TiTaNbSi6 in P2, #3 was studied in SevenNet-l3i5 (machine-learned potential), where its volume per atom equals 14.6 A^3/atom. 4H-SiC in P63mc (started as P63mc (form 1)) was studied in GGA-PBE, where its relative energy E_rel (reference: P3m1 structure) equals -0.14 meV per atom. CdP2 in P2_1/c, #14 was studied in HSE, where its calculated minimum direct band gap equals 1.238 eV. As measured, CdP2 (P43212) has a band gap of 2.02 eV (single crystal, 293 K). W6ZnSiSe6 in P-6, #174 (+2.25% strain applied along the [0001] axis) was studied in LDA, where its DOS within ~0.4 eV of E_F equals 0.320 states/eV per atom. ordered Ta0.5Nb0.5N in P-6m2, #187 was studied in GGA-PBEsol (remark: doubtful), where its DOS within ~0.2 eV of E_F equals 0.072 states/eV per atom. alpha-WB was studied in GGA-PBEsol, where its DOS within ~0.2 eV of E_F equals 0.300 states/eV per atom. Within GGA-PBE, TiTaRuCu in F-43m, #216 is found to have a heat of formation of -0.18 eV per atom. Within GGA-PBEsol, Mg10AlAs in Amm2 (+2.4% uniaxial strain along [010]) is found to have a DOS within ~0.4 eV of E_F of 0.396 states/eV per atom and a uniaxial stress σ (positive in tension) of 1.155 GPa. Within LDA, Bi2O3 in R-3c, #167 is found to have a volume per atom of 15.7 A^3/atom. Experimentally, Bi2O3 (P-421c) has a volume of 16.91 Å³/atom (diffraction). YGa4N5 in C2/m, #12 was studied in MACE-MPA-0 (machine-learned potential) (remark: without LO-TO splitting), where its ω_max(Γ) equals 596 1/cm. Within PBE+D3(BJ), ordered WS1.75Te0.25 in P3m1, #156 (-3% strain applied along the [11-20] axis) is found to have a hole eff. mass (directional harmonic avg.) of 0.629 m₀, an elastic strain energy of 13.03 meV per atom and a uniaxial stress σ (positive in tension) of -7.843 GPa. Within r²SCAN, VRu2NbO8 in Pm, #6 (remark: doubtful: it includes the strain energy of another functional's geometry) is found to have a heat of formation of -2.03 eV per atom.